DFT results

Within vdW-DF-C09, trigonal Y2Al5BN8 (P3m1, trigonal) is found to have an electron effective mass of 0.34 mₑ. cubic Gd3Cu6Ga2 (Im-3m, cubic) was studied in PBE+U, where its magnetization M equals 2.02 μB per atom. zincblende gallium(III) arsenide was studied in PET-OMat-S (machine-learned potential), where its volume per atom equals 23.8 A^3/atom. When GaAs (F-43m) is measured, the volume is 22.59 Å³/atom (diffraction). cubic NiAg3 (Pm-3m, cubic) was studied in DFT (PBE), where its volume per atom equals 16.0 A^3/atom.